Computed values

Crystal, Symmetry, Case, Method, Remark, Result, experiment
MgBa2O3, Cmc21, -, DFT (r2SCAN), -, net magnetic moment μ 0.0 μ_B/atom, -
Ni2CeSi2, I4/mmm, -, DFT (r2SCAN), -, density 6.78 g/cm3; cohesive energy 5.33 eV atom⁻¹; electronic DOS g(EF) 0.741 per eV per atom, -
TiFeI4, P-1, -, r2SCAN+U+rVV10, -, density 5.08 g/cm3, -
tungsten disulphide, Pm, -, DFT-PBE, -, density 6.35 g/cm3; formation energy with respect to competing phases 111 meV per atom; cohesive energy 5.56 eV atom⁻¹; electronic DOS g(EF) 0.18 per eV per atom, "WS2 (P63/mmc): cohesive energy 5.71 eV per atom (heats of formation); WS2 (tungstenite, P63/mmc): density 7.7325 g/cm³ (X-ray)"
GaZn2CuSe4, P-42m, -, r2SCANh, -, E_form -0.8 eV atom⁻¹, -
CoSBr, F-43m, -, r2SCAN+rVV10, -, density 4.88 g/cm3; formation energy with respect to competing phases 69 meV per atom; cohesive energy 3.68 eV atom⁻¹, -
MgZn2(SO4)3, I-4, -, DFT (r2SCAN), -, net magnetic moment μ 0.0 μ_B/atom, -
S2O7I6Cl4, P1, -, hybrid DFT (HSE06), -, computed band gap 2.4 eV, -
Bi2PrO4Cl, P4/mmm, -, r2SCAN+rVV10, 4f moments left out, net magnetic moment μ 0.0 μ_B/atom, -
LiGaC2O6, R-3, -, DFT (r2SCAN), -, density 3.64 g/cm3; cohesive energy 5.45 eV atom⁻¹, -
Ta3N2S2, P63/mmc, -, r2SCAN+rVV10, -, density 10.87 g/cm3; cohesive energy 7.03 eV atom⁻¹; electronic DOS g(EF) 0.434 per eV per atom, -
cobalt trichloride, C2/m, ISPIN = 1, r2SCAN+rVV10, -, atomic volume 20 Å³/atom, -
Cd3Be2Li5P5, C2, -, DFT (r2SCAN), -, density 3.72 g/cm3; formation energy with respect to competing phases 58 meV per atom; cohesive energy 2.93 eV atom⁻¹, -
Ni4SiSe2, P21/m, -, r2SCAN+rVV10, -, computed band gap 0.0 eV, -
RuO(SeO3), C2/m, -, HSE06+D3, -, E_form -0.8 eV atom⁻¹, -
ThCo2, P6/mmm, -, DFT (r2SCAN), -, density 10.37 g/cm3; formation energy with respect to competing phases 41 meV per atom; cohesive energy 5.21 eV atom⁻¹; electronic DOS g(EF) 0.98 per eV per atom, -
RaSrLuTaO6, I-4, -, DFT (r2SCAN), -, atomic volume 15 Å³/atom, -
Co2Sr2Cs2O7, P-31m, -, r2SCAN+U, -, E_form -1.8 eV atom⁻¹, -
LiSi2BO6, P1, -, DFT (r2SCAN), -, density 2.67 g/cm3; formation energy with respect to competing phases 30 meV per atom; cohesive energy 6.23 eV atom⁻¹, -
GaLiSi2O6, Cc, -, DFT (r2SCAN), -, formation energy with respect to competing phases 70 meV per atom, -
Co2MnAs, I-4, -, DFT (r2SCAN), -, atomic volume 13 Å³/atom, -
BiKP2S6, Pc, -, r2SCAN+rVV10, -, density 3.49 g/cm3; formation energy with respect to competing phases 16 meV per atom; cohesive energy 3.52 eV atom⁻¹, -
KCrSCl2, P4/mmm, -, r2SCAN+rVV10, -, density 2.88 g/cm3; formation energy with respect to competing phases 286 meV per atom; cohesive energy 3.50 eV atom⁻¹; electronic DOS g(EF) 0.37 per eV per atom, -
manganic phosphate, C2/c, -, r2SCAN+U, -, "computed smallest direct band-gap energy Eg,dir 1.39 eV", -
AuKCl3, C2/m, -, HSEsol, -, "computed smallest direct band-gap energy Eg,dir 2.03 eV; computed E_gap with SO coupling 1.87 eV; density 4.02 g/cm3; formation energy with respect to competing phases 4 meV per atom", -
Ba2CaOsO6, Fm-3m, -, DFT (r2SCAN), -, shear modulus μ 61.3 GPa; elastic modulus (E) 158 GPa, -
alpha-iron sesquioxide, R-3c, -, r2SCAN+U+rVV10, -, density 5.27 g/cm3; formation energy with respect to competing phases -119 meV per atom, "density 5.26 g/cm³ (hematite, from specific gravity)"
WNi4Be, C2/m, -, DFT (r2SCAN), -, shear modulus μ 79 GPa; elastic modulus (E) 213 GPa, -
AgK3Te2, R-3c, -, hybrid DFT (HSE06), -, "computed smallest direct band-gap energy Eg,dir 3.06 eV", -
lithium manganese orthosilicate, Pm, -, r2SCAN+U, -, density 3.13 g/cm3; formation energy with respect to competing phases 24 meV per atom, -
titania(B), -, -, r2SCANh, -, atomic volume 12 Å³/atom, TiO2 (P42/mnm): volume 10.39 Å³/atom (diffraction)
Ca3Ni5Ga, I212121, -, DFT (r2SCAN), -, atomic volume 16 Å³/atom, -